formula & symmetry & case & method & remark & result & experiment \\
\hline
Cd4Hg2Se4TeS & Cm & - & DFT-PBEsol & - & volume 28.7 Å³ per atom & - \\
YGa2Ge2 & P-3m1 & on the lattice of YAl2Ge2 & DFT-r2SCAN & doubtful & resistivity times mean free path, ρλ (along c) 33.29 10⁻¹⁶ Ω m² & - \\
MoSbF6 & R-3 & - & DFT-r2SCAN & - & largest spin moment on one atom 1.997 μB & - \\
scheelite-type ZrGeO$_{4}$ & - & biaxially strained by +1.5% in the (001) plane & DFT-HSE06 & - & volume 10.6 Å³ per atom & unstrained ZrGeO4 (I41/a): volume 10.41 Å³/atom (diffraction) \\
Cu2HgPbS2Te2 & Fmm2 & - & PET-MAD-S 1.6 (machine-learned potential) & without LO-TO splitting & highest zone-center phonon 270 cm⁻¹ & - \\
Ag$_{2}$Al$_{2}$SeS$_{3}$ & #5 & - & DFT-PBEsol & - & formation energy -0.72 eV per atom & - \\
Al$_{3}$P$_{2}$Sb & #119 & -1% uniaxial strain parallel to [001] & GW (G0W0@r²SCAN) & - & theoretical smallest direct gap 2.001 eV & - \\
Mo$_{2}$GeSi$_{3}$ & #5 & in the unit cell of Ti$_{2}$GeSi$_{3}$ & optB88-vdW & - & density of states within about 0.2 eV of the Fermi level 0.145 states/eV per atom & - \\
A15 V$_{3}$Ga & - & - & HISS & - & theoretical band gap 0.00 eV & band gap 0 eV (β, Cr3Si type, a metal, no gap) \\
Mg$_{6}$In$_{2}$N & #225 & - & DFT-PBEsol & without LO-TO splitting & highest zone-center phonon 428 cm⁻¹ & - \\
W$_{4}$Al$_{3}$ & #139 & - & DFT-HSE06 & doubtful: it includes the strain energy of another functional's geometry & formation energy -0.07 eV per atom & - \\
CaNiCu & #74 & - & PET-OMat-S (machine-learned potential) & - & formation energy -0.17 eV per atom & - \\